Computed values

ordered Ge0.5Si0.5O2 (110) (C2221, orthorhombic), 15.2 Å thin film | PBE+D3 (remark: doubtful: it includes the strain energy of another functional's geometry) | surface energy per unit area 1.03 J m-2
Nb2CN (R-3m, rhombohedral) | DFT (PBEsol) | near-Fermi-level density of states (DOS, window half-width ≈ 0.2 eV) 0.314 states/eV per atom | average Fermi velocity 7.262 10⁵ m/s
zinc-blende mercury selenide (110), 6.6 Å thin film | DFT (PBE) | surface energy per unit area 0.16 J m-2
TiCoNiAl (110) (P4mm, tetragonal), 4.2 Å thin film | DFT (PBE) | workfunction 4.44 eV
ordered WNbAs0.5P1.5 (Fmm2, orthorhombic), neutral W vacancy (V_{W}), 24 atoms per supercell | DFT (PBE) | near-Fermi-level density of states (DOS, window half-width ≈ 0.4 eV) 0.331 states/eV per atom
cesium hexachlorostannate (I4/mmm, tetragonal) | DFT (PBEsol) | mean atomic volume 30.9 Å3/atom [experiment: Cs2SnCl6 (Fm-3m): volume = 30.77 Å³/atom (diffraction)]
ordered Mg0.6Zn0.4O (C2/m, monoclinic), neutral O vacancy (V_{O}) (next to 3 Mg and 3 Zn), 30-atom supercell, elemental reference states | PBEsol+D3(BJ) (remark: doubtful: it includes the strain energy of another functional's geometry) | formation energy E_f 5.60 eV
InGaAlSb3 (P3m1), (11-20) surface, 6.7 Å film | DFT (PBE) | average nearest-neighbor distance 2.719 Å | film thickness (nucleus to nucleus) 5.287 Å | minimum interatomic distance 2.673 Å
Ga2LaYO6 (R32, rhombohedral) | HSE06 hybrid DFT (remark: doubtful: it includes the strain energy of another functional's geometry) | mixing energy relative to GaLaO3 and GaYO3 in the R-3c structure 11.20 meV per atom
sodium tantalate (11-20) (R3c, rhombohedral), 11.0 Å thin film | DFT-LDA | ionization potential (IP) 6.85 eV
ordered Ge0.25Si0.75 (P3m1, trigonal), Mg dopant on a Si site (Mg_{Si}) (site 5 of 9), 1/27 substitution | DFT (PBE) (remark: doubtful: the moment doesn't fit the electron count, so bands are partly filled on this k-mesh) | total magnetization of the cell 0.875 μ_B | max. atomic spin moment ms 0.053 μ_B
BiSb3S2Te4 (010) (Cm, monoclinic), 4.2 Å thin film | HSE03 | ionization potential (IP) 5.02 eV